Simulation summary

Calculations on niobium disulfide (NbS2) [P63/mmc] (at p = 8 GPa) with rVV10 yield a N(E) within ~0.2 eV of EF of 0.838 states/eV per atom.

Calculations on rubidium (Rb) [Im-3m] ([001] axis strained uniaxially by +3%) with PBEsol yield a V/N of 84.8 Å3/atom. Experiment gives unstrained Rb (Im-3m) a volume of 88.37 Å³/atom (77 K, diffraction).

Calculations on Fe2RuPd2Ni3 [Pmm2] with PBEsol yield a N(E) within ~0.2 eV of EF of 1.061 states/eV per atom, a spin polarisation near the Fermi level of -8.25 % and a largest atomic spin magnetic moment of 3.081 μB.

Calculations on Be2TaVC2 [P-6m2] (+1.5% biaxial strain in the (10-10) plane, other dimensions held) with PBEsol yield a calculated Eg of 0.00 eV.

With PBEsol+D3, we obtain for ZnCd3S3Se [R3m] (ε_biax = +0.8% in the (10-10) plane) an E(ε) − E(0) of 0.783 meV atom⁻¹ and an average of the two in-plane principal stresses (tension taken as positive) of 0.709 GPa.

With PET-MAD-S 1.6 (machine-learned potential), we obtain for Sn2RbKO3 [R-3m] (ε_biax = +0.8% in the (0001) plane) a V/N of 22.9 Å3/atom.

With PBE+U, we obtain for NaNiSbO4 [Imma] an enthalpy of formation of -1.79 eV/atom.

Calculations on cubic rubidium lead iodide [Pm-3m] with MS2 yield a V/N of 49.3 Å3/atom.

With PET-OMAD-S (machine-learned potential), we obtain for GaTlCs2F6 [Fm-3m] an incompressibility of 42 GPa.

Calculations on WTeO6 [Pmm2] with PET-MAD-S 1.6 (machine-learned potential) yield a min. optical phonon freq. at Γ (imag. as negative) of -182.5 cm-1.

Calculations on Na3AlCSe [Ima2] with PBEsol yield an electron effective mass of 0.17 mₑ.

Calculations on MoGeSi [Cmcm] (ε_biax = +1% in the (010) plane) with LDA yield a calculated Eg of 0.00 eV.

Calculations on Zn4GeSi3N8 [P-4] ((110)-plane biaxial strain: +1.6%, cell clamped out of plane) with LDA yield an electron effective mass of 0.29 mₑ.

Calculations on NbZr2TiSi4 [Pmmm] (ε_biax = +2.4% in the (001) plane) with PBE yield a N(E) within ~0.2 eV of EF of 0.529 states/eV per atom.

With PBE+D3(BJ), we obtain for Hf2W2S5Se3 [P3m1] an enthalpy of formation of -0.97 eV/atom.

Calculations on Zr4Hf3N7 [C2/m] (+3% biaxial strain in the (001) plane) with r2SCAN yield a distance from Hf to its farthest first-shell neighbor of 2.310 Å and a perpendicular strain ε⊥ along the (001) normal of -2.057 %.